First-principles data

1. NbW2MoS8 in P3m1, (0001) in-plane biaxial strain of -1%: GFN1-xTB (tight binding) (remark: doubtful: it relaxed to a cell whose proportions differ from the given one's by over 8%) volume 16.7 Å³/atom
2. Ti2TaNbW4 in P2/m, +1.5% uniaxial deformation along [100]: GGA-PBEsol volume 16.1 Å³/atom
3. V5B2Si in I4/mcm: GGA-PBE volume 11.2 Å³/atom; vs observed: volume = 11.38 Å³/atom (diffraction)
4. B2 ScAg in Pm-3m: vdW-DF-C09 volume 19.2 Å³/atom; vs observed: volume = 19.86 Å³/atom (diffraction)
5. trinickel nitride in P6322, (0001) in-plane biaxial strain of -2%: GGA-PBE volume 9.7 Å³/atom
6. Ni3Sb in P63/mmc, (0001) in-plane biaxial strain of +1%: PET-OMAD-S (machine-learned potential) volume 12.6 Å³/atom; vs observed: unstrained Ni3Sb (Pmmn): volume = 13.02 Å³/atom (diffraction)
7. InAl2F9 in P4/mmm, at 6 GPa: GGA-PBEsol volume 13.3 Å³/atom
8. In4As3P in P-43m: GGA-PBE volume 29.1 Å³/atom
9. CaNdV2O5 in P4/mmm: GGA-PBEsol volume 11.5 Å³/atom
10. 1T-palladium ditelluride, at 3 GPa: optB88-vdW volume 25.2 Å³/atom; vs observed: PdTe2 (P-3m1) at ambient pressure: volume = 23.90 Å³/atom (113 K, diffraction)
11. ScGe2SbTe5 in P3m1, (0001) in-plane biaxial strain of +1%: rev-vdW-DF2 volume 29.5 Å³/atom
12. Co2Pt3Ni in C2/m, (001) in-plane biaxial strain of -0.5%: EAM (force field) volume 12.8 Å³/atom
13. TiMo7 in C2/m, -1% uniaxial strain along [001]: r2SCAN meta-GGA volume 15.6 Å³/atom
14. aurous sulfate in Fddd: r2SCAN+D4 volume 16.2 Å³/atom
15. CrNbN2 in R-3m, at 20 GPa: r2SCAN meta-GGA (remark: doubtful: it relaxed to a cell whose proportions differ from the given one's by over 8%) volume 9.3 Å³/atom
16. MgZnO2 in R-3m, (0001) in-plane biaxial strain of +1%: GGA-PBEsol volume 9.7 Å³/atom
17. GaAlSb2 in P-4m2: GGA-PBEsol volume 29.0 Å³/atom
18. In8MoSSe6 in P3m1: r2SCAN+rVV10 volume 27.9 Å³/atom
19. caesium lead bromide in Amm2, +1.2% uniaxial deformation along [010]: PET-OMat-S (machine-learned potential) volume 42.4 Å³/atom; vs observed: unstrained CsPbBr3 (Pnma): volume = 39.66 Å³/atom (293 K, diffraction)
20. Ba3HfTi2O9 in P4/mmm, +1% uniaxial deformation along [001]: GGA-PBE volume 13.7 Å³/atom
21. R-phase bismuth iron oxide, +2% uniaxial deformation along [0001]: rSCAN (remark: not the ground state) volume 12.8 Å³/atom; vs observed: unstrained BiFeO3 (R3c): volume = 12.48 Å³/atom (diffraction)
22. Al3P2As in P3m1: PBE+D3 volume 21.4 Å³/atom
23. Tl3AsS3 in R3m, (11-20) in-plane biaxial strain of +1%: GGA-PBEsol volume 26.0 Å³/atom; vs observed: unstrained Tl3AsS3 (R3m): volume = 26.41 Å³/atom (diffraction)
24. Pb3C2Ge in P3m1: r2SCAN meta-GGA volume 23.0 Å³/atom
25. cubic barium silicide in P4132: GGA-PBE volume 25.7 Å³/atom; vs observed: BaSi2 (P-3m1): volume = 25.20 Å³/atom (diffraction)
26. InGaSTe in Pmn21, +3% uniaxial deformation along [100]: GGA-PBEsol volume 25.2 Å³/atom
27. rock salt zirconium(III) nitride: DFT-LDA volume 11.7 Å³/atom; vs observed: volume = 11.99 Å³/atom (diffraction)
28. NiAg in P4/mmm: EAM (force field) volume 14.5 Å³/atom
29. PrBi2O4I in P4/mmm, -0.5% uniaxial deformation along [100]: GGA-PBEsol volume 18.5 Å³/atom; vs observed: unstrained PrBi2O4I (P4/mmm): volume = 18.94 Å³/atom (diffraction)
30. ReSSe in P-3m1: DFT-LDA volume 17.6 Å³/atom
31. copper indium oxide in P4mm: PBEsol+U volume 11.5 Å³/atom; vs observed: CuInO2 (R-3m): volume = 13.60 Å³/atom (diffraction)
32. Pb2SnHfO6 in P4/mmm: GGA-PBEsol volume 13.7 Å³/atom